DFT results

## NbLa3O7 (Cmcm, no. 63)
PBEsol results
formation energy: -3.41 eV per atom

## rutile-type silica (110) surface, 11.8 Å thick film
PBE results
remark: doubtful: it includes the strain energy of another functional's geometry
surface energy: 1.00 J/m^2
expt.: SiO2 (phase not stated): mean surface energy 0.3 J/m²

## Al3Cu (11-20) surface (R-3m, no. 166), 7.1 Å thick film
PBEsol results
remark: doubtful: it includes the strain energy of another functional's geometry
surface energy: 1.27 J/m^2

## niobium diselenide (NbSe2) (P63/mmc, no. 194), 2D slab, 3 ML
PBE+D3(BJ) results
avg. NN distance r_NN: 2.594 Å
height difference Δz between the highest and lowest atoms: 15.63 Å
average interlayer spacing: 6.124 Å

## lanthanum aluminate (LaAlO3) (Imma, no. 74)
PBEsol results
cell volume per atom: 10.8 A^3/atom
expt.: LaAlO3 (Pm-3m): volume 11.11 Å³/atom (diffraction)

## Pb5Se3Te2 (100) surface (C2/m, no. 12), 19.1 Å thick film
LDA results
valence band maximum below the vacuum level: 4.93 eV

## Cd9TeSe8 (Cm, no. 8), pair in the middle configuration
PBE results
binding energy E_b of the defect pair (negative for attraction): -0.032 eV

## FeMn3La4Si4 (I-42m, no. 121)
PET-OMat-S (machine-learned potential) results
cell volume per atom: 20.8 A^3/atom

## ZrTi5N6 (C2/m), (100) surface, 19.2 Å film
vdW-DF-C09 results
DOS within ~0.2 eV of E_F: 0.430 states/eV per atom

## LaCrSb3 (Pbcm), V substituting for Cr, 25% V
r2SCAN results
DOS within ~0.4 eV of E_F: 0.440 states/eV per atom
spin polarisation near the Fermi level: 15.42 %
net magnetic moment of the simulation cell (spin only): 9.766 μB
maximum local spin moment: 3.146 μB

## Cd2MgCl6 (P-31m, no. 162), 2D slab, 1L
revPBE+D3(BJ) results
remark: doubtful
hole eff. mass (directional harmonic avg.): 1.566 mₑ

## TiNbRu4Al2 (R-3m), neutral Ru-on-Ti antisite, 32-atom cell
PBE results
remark: doubtful
DOS within ~0.4 eV of E_F: 0.468 states/eV per atom